DFT results

| formula | symmetry | system | method | remark | result | experimental value |
|---|---|---|---|---|---|---|
| trigonal In3AlP3As | P3m1, No. 156 | - | PET-MAD-S 1.6 (machine-learned potential) | - | volume 25.0 Å^3/atom | - |
| tetragonal FePdNi6 | P4/mmm, No. 123 | - | EAM (force field) | without LO-TO splitting | maximum zone-center phonon frequency (no LO-TO splitting) 300 cm-1 | - |
| trigonal K2Sb2TiS6 | P-3, No. 147 | - | PBEsol | - | calculated energy band gap 0.80 eV | - |
| trigonal Ge7Sn | P3m1, No. 156 | +1.5% biaxial strain in the (0001) plane | PBE | - | strain energy per atom 4.305 meV per atom; mean in-plane stress (negative in compression) 1.849 GPa | - |
| orthorhombic TaCoAl2 | Fmmm, No. 69 | - | PBEsol | - | longest Al–neighbour distance in the first coordination sphere 2.755 Å | - |
| hexagonal niobium monocarbide | P6_3/mmc, No. 194 | on the lattice of NbN | MS2 | - | electronic DOS in a window of about ±0.2 eV centered on the Fermi energy 0.552 states/eV per atom | - |
| HfWC2 | Fd-3m | - | PBE | - | formation enthalpy -0.50 eV atom⁻¹ | - |
| orthorhombic CoPt3Si8 | Cmmm, No. 65 | - | PBEsol | - | electronic DOS in a window of about ±0.4 eV centered on the Fermi energy 0.203 states/eV per atom | - |
| orthorhombic YFeCu | Imma, No. 74 | - | LDA | - | electronic DOS in a window of about ±0.2 eV centered on the Fermi energy 1.076 states/eV per atom; spin polarisation in the vicinity of the Fermi level -44.65 %; largest local spin magnetic moment μ_spin 1.451 μ_B | - |
| rhombohedral SrPbSbI | R3m, No. 160 | - | rev-vdW-DF2 | - | formation enthalpy -1.04 eV atom⁻¹ | - |
| beta′-MoO3 | P21/c | +1% biaxial strain in the (001) plane | MACE-MPA-0 (machine-learned potential) | - | volume 14.8 Å^3/atom | unstrained MoO3 (P21/c): volume = 13.18 Å³/atom (diffraction) |
| trigonal Te | P3121 | -1% uniaxial strain along [1-100] | PBE+D3(BJ) | - | strain energy per atom 0.340 meV per atom; longitudinal stress in uniaxial tension (+) or compression (−) -0.339 GPa | - |
| hexagonal ScTlS2 | P6_3/mmc, No. 194 | +5.4% shear strain between [0001] and [1-100] | PBEsol | - | direction-averaged hole mass mh (harmonic mean) 0.304 mₑ; strain energy per atom 5.962 meV per atom; shear stress 1.535 GPa | - |
| orthorhombic RbPbIClBr | Pmmm, No. 47 | - | PET-MAD-S 1.6 (machine-learned potential) | - | isotropic shear modulus μ (Hill approximation) 8.28 GPa; isotropic Young's modulus in the Voigt–Reuss–Hill (VRH) scheme 21.78 GPa | - |
| orthorhombic ZrVSiGe | Pmm2, No. 25 | - | PET-OMat-S (machine-learned potential) | without LO-TO splitting | maximum zone-center phonon frequency (no LO-TO splitting) 384 cm-1 | - |
| Al4PAs2Sb | P3m1 | - | PET-MAD-S 1.6 (machine-learned potential) | - | elastic tensor component C44 31.60 GPa; Poisson's ratio (Voigt–Reuss–Hill average) 0.264; estimated Vickers hardness (empirical correlation) 5.564 GPa; longitudinal sound speed in the polycrystalline material 5.672 km s⁻¹; isotropic aggregate VS 3.212 km s⁻¹; Debye characteristic temperature from elastic data 369.4 K | - |